Calculated properties

YAu2Si2 (I4/mmm) by DFT-PBEsol (remark: not checked against measurements) → specific Sharvin conductance, (001) plane 0.461 ×10¹⁵ S/m², specific Sharvin conductance, (100) plane 0.436 ×10¹⁵ S/m², specific Sharvin conductance, (110) plane 0.432 ×10¹⁵ S/m², specific Sharvin conductance, (101) plane 0.450 ×10¹⁵ S/m², specific Sharvin conductance, (111) plane 0.437 ×10¹⁵ S/m², direction-averaged specific Sharvin conductance 0.453 ×10¹⁵ S/m²
aqueous [In(C2H4NO2)(OH)(H2O)3]⁺, distorted octahedral, singlet, ligand bound by 1 amine N and 1 carboxyl O; ligand, in any protonation state: glycinate by ωB97M-V/SMD//B3LYP-D4 with no outer waters → ε<sub>HOMO</sub> -10.255 eV, LUMO energy (may be a diffuse state) 0.152 eV, implicit solvation energy -407.5 kJ/mol, μ (center-of-mass origin) 7.41 D
Langmuir–Hinshelwood step cyclo[CCH<sub>2</sub>CH<sub>2</sub>CHCHCH<sub>2</sub>CH<sub>2</sub>CH](a) + O(a) → cyclo[CCH<sub>2</sub>CH<sub>2</sub>CHCCH<sub>2</sub>CH<sub>2</sub>CH](a) + OH(a) over Ir(111) by r2SCAN+rVV10//rev-vdW-DF2 (remark: not checked against measurements) → ΔE<sub>rxn</sub> (species adsorbed separately) -0.27 eV
aqueous conversion of [Al(C6H5O2)(H2O)4]²⁺ (octahedral, singlet, ligand bound by 1 phenolic O and 1 phenolic OH, protonated at coordinated phenolic O) to [Al(C6H5O2)(H2O)5]²⁺ (octahedral, singlet, ligand bound by 1 phenolic O, protonated at phenolic O), balanced by liquid water; ligand, in any protonation state: catecholate by r2SCAN-D4/SMD//B3LYP-D4 with no outer waters (remark: not checked against measurements) → standard ΔG at 25 °C 4.2 kJ/mol
reaction between surface-bound ScBr<sub>3</sub> and Al that leaves ScBr<sub>2</sub> and AlBr adsorbed on an Al<sub>3</sub>Sc(111) surface terminated by both aluminum and scandium by r2SCAN+rVV10//rev-vdW-DF2 (remark: the same calculation in rev-vdW-DF2 missed its lab check) → reaction barrier referenced to the separately adsorbed reactants 0.95 eV
MeOH adsorbed on hydroxylated monoclinic HfO2(-111), with 2.3 terminal OH, 2.3 bridging OH and 2.3 H2O per nm², not dissociated, surface concentration 0.76E14 cm-2 by rev-vdW-DF2//r2SCAN+rVV10 (remark: not checked against measurements) → energy of adsorption, negative when adsorption is favorable -1.04 eV
180° polarization domain wall on the (010) plane of orthorhombic Hf<sub>0.375</sub>Zr<sub>0.625</sub>O<sub>2</sub> (space group No. 29, Pca2_1), tetragonal distortion pattern reversed across the wall, polar layers aligned, Pbca-like at the wall, single random configuration of 168 sites by r2SCAN on r2SCAN+rVV10 geometries (remark: not checked against measurements) → domain wall formation energy per unit area -17 mJ/m², mean barrier for the wall to move one step, held flat (with oxygen crossing the cation plane) 238 mJ/m²
anatase TiO2 with 2 Y for Ti and 2 F for O in 8 formula units, lowest arrangement found, stress-free, space group P-1, the ideal anatase cell's axes a ≤ b by DFT (LDA) (remark: the same calculation in r2SCAN+rVV10 missed its lab check; the anatase cell is partly reconstructed) → polar soft-mode frequency ω<sub>SM</sub> along a 91 cm^-1, polar soft-mode frequency ω<sub>SM</sub> along b 80 cm^-1, soft-mode frequency ω<sub>s</sub> in the c direction 150 cm^-1, relative contribution of the soft mode to the lattice dielectric constant along a 0.37, soft-mode fraction of the ionic dielectric constant along b 0.32, soft-mode dielectric strength normalised to the sum over all polar phonons (E ∥ c) 0.17
tetragonal KNbO<sub>3</sub>(001) thin film (space group P4mm) with silver (001) top and bottom electrodes shorted together, 17 cation planes thick, ending in NbO2, fcc Ag strained to fit the film, abrupt single-domain model by r2SCAN+rVV10 (remark: not checked against measurements) → lower principal epitaxial strain of the electrode on the film (tensile positive) -2.8 %, maximum in-plane principal strain applied to the electrode to match the film (positive for tension) -2.8 %
decomposition of surface-bound SiH<sub>2</sub>CH<sub>3</sub> to surface-bound CH<sub>3</sub> and SiH<sub>2</sub> on silicon-terminated Mo<sub>3</sub>Si(110) by harmonic transition-state theory on r2SCAN+rVV10//rev-vdW-DF2 (remark: the same calculation in rev-vdW-DF2 missed its lab check on barriers) → log10(k<sub>f</sub>/s⁻¹) at 200 °C 0.6, log10(k<sub>f</sub>/s⁻¹) at 300 °C 2.7, log10(k<sub>f</sub>/s⁻¹) at 400 °C 4.1, log10 of the backward rate constant in site⁻¹ s⁻¹ at 300 °C and unit coverages 5.1
amorphous phase of InGaZnO<sub>4</sub> (270 K/ps quench), O atom (neighbours Ga at 1.83 Å (which has 4 O), Zn at 2.07 Å (4 O), Zn at 2.07 Å (3 O), In at 2.14 Å (6 O); 3.06 Å from the defect) at an O vacancy (charge +2; the missing O was bonded to 1 In, 1 Ga and 1 Zn; nearest metals Zn at 2.1 Å, In at 2.5 Å, Ga at 3.0 Å, Ga at 3.1 Å and Ga at 3.5 Å) by r2SCAN with a full core hole (remark: such values missed their lab check; a learned potential made the glass) → ΔE<sub>onset</sub> (O K-edge XAS, relative to the same atom without the defect) 0.70 eV, centre-of-gravity shift of the O K-edge absorption spectrum with respect to the same atom in the defect-free cell 0.32 eV
dimer-reconstructed Si(100)-(2×1) surface with each dimer atom capped by one H, etch step (*Si)SiF3 + H2O(g) → *SiH + SiF3(OH)(g) (H2O breaking the last Si-Si back bond; once the site has reacted with 2 HF), periodic surface cell, 1.18 nm² in area by RPBE//r2SCAN+rVV10 (remark: r2SCAN+rVV10 missed its lab check on barriers) → energy barrier from the adsorbed state 1.65 eV, transition state energy with respect to the separated reactants 1.72 eV, E<sub>a</sub>,rev (from the adsorbed products) 2.96 eV, maximum energy climb along the path through desorption, from any state to a later one 1.72 eV
P21/m AuAl(010) roughened by 0.5 monolayer of its own atoms on random lattice sites, mean of 2 samples, 160 Å² surface cell, cell with β = 92° by DFT-r2SCAN (remark: not checked against measurements; a wider cell would probably scatter more) → k∥-conserving fraction of electron reflection 0.45, interband reflection probability of electrons 0.52
wurtzite AlN, hydrogen–carbon defect pair (H<sub>i</sub>–C<sub>N</sub>), charge +1, spin 1/2, about Cs symmetry, nucleus: Al with 3 N at 1.83 to 1.88 Å, 1 H at 1.97 Å and 1 C at 2.03 Å, 2.03 Å from the atom with the most spin, mean of 2 alike by DD-PBE0 on HSE06 geometries (remark: the isotropic part lacks core polarization) → isotropic hyperfine parameter a for ²⁷Al -16.9 MHz, ²⁷Al dipolar hyperfine coupling b (A<sub>∥</sub> = a<sub>iso</sub> + 2b) 3.55 MHz
bare Ru(0001), reaction Ru(tmm)(CO)3 → C7H5O3Ru* + H* (by C-H scission; Ru(tmm)(CO)3 = tricarbonyl(trimethylenemethane)ruthenium) at a full inhibitor layer of 1,2,4-triazole (bound by triazole → C2H3N3*; 3.8 per nm²), less one molecule per cell,, 1.57 nm² cell, gas at 10 Pa by transition-state theory on r2SCAN+rVV10 (remark: not checked against measurements; assumes that the H is carried off; from a constrained structure, not a true saddle; the inhibitors move aside, over an unknown barrier; the top may be a constrained point on the way into the layer; with estimated vibrations) → log10 of the net rate per site in s⁻¹ at 150 °C, ignoring competing reactions 4.2, log10 of the net rate per site in s⁻¹ at 250 °C, ignoring competing reactions 4.2, log10 of the net rate per site in s⁻¹ at 350 °C, ignoring competing reactions 4.1
L12 MgAg<sub>3</sub> by DFT-r2SCAN → lattice constant a 4.1192 angstrom [experiment: a = 4.109 Å (diffraction)]